DFT results

crystal  symmetry  case  theory  average volume per atom [Å^3/atom]  observed
Pd<sub>19</sub>Pt<sub>2</sub>Au<sub>6</sub>O<sub>30</sub>  No. 71  -  r2SCAN  12.9  -
Ag2CdSnSe3S  Cm  -  r²SCAN+rVV10  26.6  -
Si<sub>2</sub>O(BO<sub>3</sub>)<sub>2</sub>  No. 5  -  r2SCAN  12.8  -
NiPtSe<sub>2</sub>Br<sub>2</sub>  No. 164  -  r²SCAN+rVV10  23.0  -
orthorhombic silver thiocyanate  -  -  r2SCAN  20.2  volume 20.16 Å³/atom (diffraction)
SrNiC<sub>2</sub>  No. 76  -  r2SCAN  13.8  -
Nb3V3O8  P21/m  -  r²SCAN+U  11.2  -
Cu<sub>2</sub>ZrO<sub>4</sub>  No. 88  -  r²SCAN+U  10.2  -
TiW<sub>2</sub>O  No. 129  -  r²SCAN+rVV10  12.8  -
CsTaB<sub>2</sub>O<sub>6</sub>  No. 31  -  r2SCAN  14.6  volume 14.41 Å³/atom (diffraction)
YCo2In  Fm-3m  -  r2SCAN  17.5  -
ordered Ga<sub>0.5</sub>Al<sub>0.5</sub>S  No. 160  -  r²SCAN+rVV10  21.6  -
TiO(NO3)2  P21/m  -  r²SCAN+rVV10  12.0  -
Al<sub>2</sub>TaN<sub>3</sub>  No. 156  -  r2SCAN  10.6  -
Be2SeS  P-42c  -  r2SCAN  15.8  -
tetragonal barium carbide  -  -  r2SCAN  23.1  -
HgPtTe  No. 216  -  r²SCAN+rVV10  23.0  -
CuAu-I Ga<sub>0.5</sub>Al<sub>0.5</sub>As  -  -  HSE06  22.9  -
hexagonal NaTaW2Si6N12  P6_3/mcm  -  r2SCAN  11.2  -
cubic CePd6O8  Fm-3m, cubic  -  r2SCAN  14.9  -
GeB5As4  I-4  -  r2SCAN  13.7  -
AgIn<sub>2</sub>AlO<sub>5</sub>  No. 187  -  r2SCAN  12.6  -
ScNbB<sub>4</sub>  No. 191  -  r2SCAN  9.5  -
CoTiSe  F-43m  no spin  r2SCAN  14.8  -
Mo<sub>5</sub>Si<sub>2</sub>As  No. 140  -  r2SCAN  14.6  -
CaAlO(BO<sub>3</sub>)  No. 66  -  r2SCAN  13.0  CaAlO(BO3) (Ccc2): volume 12.89 Å³/atom (diffraction)
ordered Rb<sub>0.5</sub>Li<sub>0.5</sub>N  No. 47  -  r2SCAN  20.1  -
Fe<sub>7</sub>Ga<sub>3</sub>As  No. 194  -  r2SCAN  13.0  -
Cs<sub>2</sub>CrH<sub>5</sub>  No. 123  -  r2SCAN  20.9  -
Nb<sub>2</sub>In<sub>2</sub>CS<sub>2</sub>  No. 166  -  vdW-DF3-opt2  18.9  -
Cs4ZnSnSb2Te2  Pccm  -  HSE06  45.9  -
Sc<sub>4</sub>CO<sub>3</sub>  No. 221  -  r2SCAN  11.4  -